Y2GeC (space group R-3m) / r2SCAN+SOC / cell volume per atom: 20.8 A^3/atom
rhombohedral ordered In₀.₆Al₀.₄P₀.₆Sb₀.₄ (space group R3m, No. 160) / SevenNet-0 (machine-learned potential) / cell volume per atom: 27.7 A^3/atom
trigonal ordered Sn₀.₆Ge₀.₄S₂ (space group P-3m1, No. 164), ε_biax = -0.8% in the (0001) plane / vdW-DF3-opt1 / cell volume per atom: 21.1 A^3/atom
cubic Mo₄NbTi (space group F-43m, No. 216) / PBEsol / cell volume per atom: 16.6 A^3/atom
monoclinic Rb₃BAs₂ (space group C2/c, No. 15) / PET-MAD-S 1.6 (machine-learned potential) / cell volume per atom: 34.7 A^3/atom; vs experiment: volume 34.62 Å³/atom (diffraction)
KGaSe2 (space group I-42d) / LAK / cell volume per atom: 29.7 A^3/atom
rhombohedral AuZn (space group R-3m, No. 166), 4/4 superlattice / PET-OMat-S (machine-learned potential) / cell volume per atom: 16.7 A^3/atom; vs experiment: AuZn (Pm-3m): volume 15.58 Å³/atom (diffraction)
cubic IrPS (space group P2₁3, No. 198) / PET-OMat-S (machine-learned potential) / cell volume per atom: 15.4 A^3/atom
Ag3Ga (space group Pm-3m) / r2SCAN / cell volume per atom: 16.9 A^3/atom
NbRu2Fe (space group I4/mmm) / PET-OMat-S (machine-learned potential) / cell volume per atom: 14.8 A^3/atom
cubic GaNiFeMn (space group F-43m, No. 216), at 2.5 gigapascals / HSE06 (remark: doubtful) / cell volume per atom: 12.8 A^3/atom
rhombohedral ordered Hg₀.₈Mg₀.₂S₀.₈Se₀.₂ (space group R3m, No. 160) / HSE06 / cell volume per atom: 26.0 A^3/atom
tetragonal AlFeCo₂ (space group P4/mmm, No. 123) / PBEsol / cell volume per atom: 11.1 A^3/atom
rhombohedral Hf₃Se₅Te (space group R3, No. 146) / r2SCAN+D3(BJ) / cell volume per atom: 26.4 A^3/atom
Ge6S5Se (space group C2/m) / r2SCAN / cell volume per atom: 20.2 A^3/atom
InGa3PSb3 (space group P3m1) / r2SCAN / cell volume per atom: 28.2 A^3/atom